Calculated properties

Rb2CuCl4 (Cmce) by vdW-DF3-opt2 (remark: in its own antiferromagnetic order) => magnetic moment 0.0 Bohr magnetons per atom
orthorhombic FeGdO₃ by BLYP => a-axis length 5.742 angstrom, unit-cell edge length b 7.782 angstrom, length of lattice vector c 5.413 angstrom [measured: a = 5.598, b = 7.671, c = 5.352 Å (295 K, powder XRD, on the paper's own axes)]
MgAl2O4 spinel (Fd-3m) by vdW-DF3-opt2 => second-order elastic constant C33 266 GPa, second-order elastic constant C44 144 GPa, second-order elastic constant C66 144 GPa [measured: C44 = 155 GPa (single crystal, 295 K, Brillouin scattering)]
KAl3(SO4)2(OH)6 (R-3m) by r2SCAN+rVV10 => a-axis length 6.972 angstrom, length of lattice vector c 16.991 angstrom [measured: a = 6.97 Å (alunite)]